Simulation summary

formula, space group, system, measured, method, result
cadmium germanium nitride (CdGeN₂), "R3m, rhombohedral", -, -, GGA-PBEsol, density 6.565 g/cm³; mean distance to the nearest neighbour 1.925 Å; lattice constant a 3.293 Å; lattice constant c 17.22 Å; mean distance from the Cd site to its 4 nearest neighbours 2.185 Å
Nb₂CP MAX phase, -, -, "density 7.09 g/cm³ (theoretical density from lattice parameters), a = 3.28, c = 11.5 Å", GGA-PBEsol, density 7.127 g/cm³; mean distance to the nearest neighbour 2.297 Å; lattice constant a 3.266 Å; lattice constant c 11.54 Å; mean distance from the P site to its 6 nearest neighbours 2.563 Å
B2NP, Pmc21, -, -, GGA-PBEsol, density 3.222 g/cm³; mean distance to the nearest neighbour 1.690 Å; lattice constant a 2.869 Å; lattice constant b 5.021 Å; lattice constant c 4.765 Å; mean distance from the B site to its 2 nearest neighbours 1.641 Å
RuCu, P-6m2, -, -, GGA-PBEsol, density 10.82 g/cm³; mean distance to the nearest neighbour 2.605 Å; lattice constant a 2.605 Å; lattice constant c 4.298 Å; mean distance from the Ru site to its 12 nearest neighbours 2.614 Å
B32 LiGa, -, -, a = 6.202 Å (cubic), GGA-PBEsol, density 4.374 g/cm³; mean distance to the nearest neighbour 2.664 Å; lattice constant a 6.152 Å; mean distance from the Ga site to its 8 nearest neighbours 2.664 Å
Mg3CdAg4, Im-3m, -, -, GGA-PBEsol, density 7.198 g/cm³; mean distance to the nearest neighbour 2.848 Å; lattice constant a 6.578 Å; mean distance from Mg to its 8 nearest neighbours 2.848 Å; mean distance from Cd to its 8 nearest neighbours 2.848 Å
CuAl, "P4/mmm, tetragonal", -, "CuAl (η, C2/m): density 5.31 g/cm³", GGA-PBEsol, density 5.799 g/cm³; mean distance to the nearest neighbour 2.571 Å; lattice constant a 2.848 Å; lattice constant c 3.195 Å; mean distance from the Cu site to its 12 nearest neighbours 2.663 Å
Nb₆GaSn, "Pm3̄, cubic", -, -, GGA-PBEsol, density 8.868 g/cm³; mean distance to the nearest neighbour 2.614 Å; lattice constant a 5.188 Å; mean distance from Sn to its 12 nearest neighbours 2.918 Å; mean distance from Ga to its 12 nearest neighbours 2.884 Å
IrCu, "Pmmn, orthorhombic", -, -, GGA-PBEsol, density 16.32 g/cm³; mean distance to the nearest neighbour 2.577 Å; lattice constant a 2.679 Å; lattice constant b 3.739 Å; lattice constant c 5.196 Å; mean distance from the Ir site to its 12 nearest neighbours 2.644 Å
AlNbC₂, "P6̄m2, hexagonal", -, -, GGA-PBEsol, density 5.635 g/cm³; mean distance to the nearest neighbour 2.175 Å; lattice constant a 3.087 Å; lattice constant c 5.139 Å; mean distance from the Al site to its 6 nearest neighbours 2.152 Å
rock salt hafnium(IV) carbide, -, -1.5% axial strain in the [001] direction, "unstrained HfC (face-centred cubic, Fm-3m): density 12.7 g/cm³ (theoretical density)", GGA-PBEsol, density 13.07 g/cm³; mean distance to the nearest neighbour 2.269 Å; shortest distance from C to its first shell of neighbours 2.269 Å; longest distance from C to its first shell of neighbours 2.309 Å; mean transverse strain 0.253 %
B2 BePd, Pm-3m, -, "density 8.54 g/cm³ (X-ray density), a = 2.819 Å (cubic)", GGA-PBEsol, density 8.754 g/cm³; mean distance to the nearest neighbour 2.423 Å; lattice constant a 2.798 Å; mean distance from the Be site to its 8 nearest neighbours 2.423 Å
NiAs-type magnesium monosulfide, "P6₃/mmc, hexagonal", -, "MgS (NaCl type, Fm-3m): density 2.66 g/cm³", GGA-PBEsol, density 2.676 g/cm³; mean distance to the nearest neighbour 2.596 Å; lattice constant a 3.630 Å; lattice constant c 6.130 Å; mean distance from the Mg site to its 8 nearest neighbours 2.713 Å
strontium monosilicide (SrSi), "Cmcm, orthorhombic", -, "density 3.47 g/cm³ (CrB type (CaSi isotype), single crystal, X-ray density), a = 4.826, b = 11.337, c = 4.052 Å (on the paper's own axes)", GGA-PBEsol, density 3.585 g/cm³; mean distance to the nearest neighbour 2.844 Å; lattice constant a 4.746 Å; lattice constant b 11.28 Å; lattice constant c 4.005 Å; mean distance from the Sr site to its 15 nearest neighbours 3.615 Å
MgZn₂SeTe₂, "I4̄m2, tetragonal", -, -, GGA-PBEsol, density 4.894 g/cm³; mean distance to the nearest neighbour 2.581 Å; lattice constant a 4.259 Å; lattice constant c 18.31 Å; mean distance from the Mg site to its 4 nearest neighbours 2.753 Å
cristobalite-type boron arsenate, -, -, "density 3.64 g/cm³ (tetragonal, 298 K), a = 4.467, c = 6.79 Å (tetragonal)", GGA-PBEsol, density 3.579 g/cm³; mean distance to the nearest neighbour 1.513 Å; lattice constant a 4.518 Å; lattice constant c 6.807 Å; mean distance from the As site to its 4 nearest neighbours 1.714 Å
CsCl-type ruthenium monoaluminide, -, +1.6% axial strain in the [110] direction, "unstrained RuAl (CsCl type (B2), Pm-3m): density 7.87 g/cm³ (theoretical density)", GGA-PBEsol, density 8.006 g/cm³; mean distance to the nearest neighbour 2.569 Å; shortest distance from Al to its first shell of neighbours 2.569 Å; longest distance from Al to its first shell of neighbours 2.600 Å; mean transverse strain -0.408 %
rock-salt YSe, Fm-3m, -2% biaxial strain in the (001) plane, -, GGA-PBEsol, density 6.286 g/cm³; mean distance to the nearest neighbour 2.788 Å; shortest distance from Se to its first shell of neighbours 2.788 Å; longest distance from Se to its first shell of neighbours 2.853 Å; strain normal to the (001) plane 0.301 %
AlGa2, Fm-3m, -, -, GGA-PBEsol, density 4.773 g/cm³; mean distance to the nearest neighbour 2.659 Å; lattice constant a 6.141 Å; mean distance from the Al site to its 8 nearest neighbours 2.659 Å
MgLi₂O₂, "P3̄m1, trigonal", -, -, PBE+D3(BJ), density 2.812 g/cm³; mean distance to the nearest neighbour 1.946 Å; lattice constant a 3.067 Å; lattice constant c 5.089 Å; mean distance from the Li site to its first shell of neighbours 1.897 Å
CdZn2SSe2, I-4m2, -, -, GGA-PBEsol, density 5.198 g/cm³; mean distance to the nearest neighbour 2.428 Å; lattice constant a 4.006 Å; lattice constant c 17.25 Å; mean distance from the Cd site to its 4 nearest neighbours 2.609 Å
TiRhAl₂, "P3m1, trigonal", -, -, GGA-PBEsol, density 5.601 g/cm³; mean distance to the nearest neighbour 2.621 Å; lattice constant a 2.886 Å; lattice constant c 8.416 Å; mean distance from the Rh site to its 12 nearest neighbours 2.733 Å
Ta₃TiC₄, "Pm3̄m, cubic", -, -, GGA-PBEsol, density 12.36 g/cm³; mean distance to the nearest neighbour 2.206 Å; lattice constant a 4.411 Å; mean distance from Ta to its 6 nearest neighbours 2.206 Å; mean distance from Ti to its 6 nearest neighbours 2.206 Å
MoRuRhAl, "P4mm, tetragonal", -, -, r2SCAN meta-GGA, density 9.765 g/cm³; mean distance to the nearest neighbour 2.592 Å; lattice constant a 2.864 Å; lattice constant c 6.779 Å; mean distance from the Mo site to its 14 nearest neighbours 2.855 Å
Be₃ZnTe₄, "P4̄3m, cubic", -, -, GGA-PBEsol, density 5.320 g/cm³; mean distance to the nearest neighbour 2.466 Å; lattice constant a 5.730 Å; mean distance from Zn to its 4 nearest neighbours 2.581 Å; mean distance from Be to its 4 nearest neighbours 2.450 Å
AlBP₂, "P4̄m2, tetragonal", -, -, GGA-PBEsol, density 2.637 g/cm³; mean distance to the nearest neighbour 2.110 Å; lattice constant a 3.469 Å; lattice constant c 5.218 Å; mean distance from the Al site to its 4 nearest neighbours 2.313 Å
MoPt, "Pmma, orthorhombic", -, "a = 4.475, b = 2.729, c = 4.914 Å (on the paper's own axes); MoPt (phase not stated): density 15.7 g/cm³ (approximate)", GGA-PBEsol, density 16.25 g/cm³; mean distance to the nearest neighbour 2.718 Å; lattice constant a 4.455 Å; lattice constant b 2.718 Å; lattice constant c 4.913 Å; mean distance from the Pt site to its 12 nearest neighbours 2.761 Å
HfNbC2, I41/amd, -, -, GGA-PBEsol, density 10.60 g/cm³; mean distance to the nearest neighbour 2.257 Å; lattice constant a 4.520 Å; lattice constant c 9.057 Å; mean distance from the Nb site to its 6 nearest neighbours 2.259 Å
AlB2-type HfB2, P6/mmm, -, "density 11.2 g/cm³ (hexagonal, theoretical density), a = 3.141 Å (hexagonal)", GGA-PBEsol, density 11.38 g/cm³; mean distance to the nearest neighbour 2.036 Å; lattice constant a 3.128 Å; lattice constant c 3.445 Å; mean distance from the Hf site to its 12 nearest neighbours 2.496 Å
hafnium(III) nitride (HfN), "P6₃/mmc, hexagonal", -, "HfN (cubic, Fm-3m): density 13.94 g/cm³ (theoretical (X-ray) density)", GGA-PBEsol, density 14.00 g/cm³; mean distance to the nearest neighbour 2.253 Å; lattice constant a 3.128 Å; lattice constant c 5.391 Å; mean distance from the Hf site to its 6 nearest neighbours 2.253 Å
L12 zirconium trialuminide, -, -, ZrAl3 (I4/mmm): density 4.098 g/cm³ (X-ray density), GGA-PBEsol, density 4.231 g/cm³; mean distance to the nearest neighbour 2.880 Å; mean distance from Zr to its 12 nearest neighbours 2.880 Å; mean distance from Al to its 12 nearest neighbours 2.880 Å
wolfram (W), "P6/mmm, hexagonal", -, "W (bcc, Im-3m): density 19.3 g/cm³ (wire)", GGA-PBEsol, density 18.99 g/cm³; mean distance to the nearest neighbour 2.577 Å; lattice constant a 4.649 Å; lattice constant c 2.577 Å; mean distance from the W site to its first shell of neighbours 2.862 Å